## ferroelectric LiNbO3 (R3c)
r2SCAN0 results
a: 5.106 Å
lattice parameter c: 13.777 Å
measured: a = 5.148, c = 13.863 Å (single crystal, congruent composition)

## BiPS4 (Ibca, no. 73)
PBE+D3 results
a: 10.790 Å
cell length b: 10.689 Å
lattice parameter c: 19.198 Å
measured: a = 10.601, b = 11.112, c = 19.661 Å (diffraction, on the paper's own axes)

## La2S3 (Pnma)
r2SCANh results
a: 7.624 Å
cell length b: 4.158 Å
lattice parameter c: 15.918 Å
measured: a = 7.66, b = 4.22, c = 15.95 Å (diffraction, on the paper's own axes)

## MnGeO3 (Pbca, no. 61)
rVV10 results
a: 5.534 Å
cell length b: 19.512 Å
lattice parameter c: 9.321 Å
measured: a = 5.437, b = 19.245, c = 9.228 Å (diffraction, on the paper's own axes)

## Pd2In3 (P-3m1)
HSE06 hybrid DFT results
a: 4.580 Å
lattice parameter c: 5.532 Å
measured: a = 4.52, c = 5.49 Å (D5_13)

## green phase BaYb2CuO5
r2SCAN+D3 results
a: 11.987 Å
cell length b: 5.578 Å
lattice parameter c: 7.044 Å
measured: a = 12.065, b = 5.615, c = 7.057 Å (diffraction, on the paper's own axes)

## orthorhombic CsPbBr3
r2SCAN+rVV10 results
a: 8.434 Å
cell length b: 11.736 Å
lattice parameter c: 7.909 Å
measured: a = 5.874 Å (perovskite, on the paper's own axes)

## Na3MoO4Cl (P4/nmm, no. 129)
SCAN results
a: 7.404 Å
lattice parameter c: 5.264 Å
measured: a = 7.494, c = 5.341 Å (296 K, diffraction)

## Zr5Ge3 (P63/mcm)
GGA-PBEsol results
a: 8.016 Å
measured: a = 7.99, c = 5.59 Å (D8_8)

## filled skutterudite LaOs4Sb12
SCAN results
a: 9.311 Å
measured: a = 9.308 Å

## alpha-GeSe
MS2 results
a: 10.747 Å
cell length b: 3.815 Å
lattice parameter c: 4.422 Å
measured: a = 10.79, b = 3.82, c = 4.38 Å (diffraction, on the paper's own axes)

## zircon-type LuVO4
B3LYP results
a: 7.085 Å
lattice parameter c: 6.268 Å
measured: a = 7.027, c = 6.231 Å (295 K, powder XRD)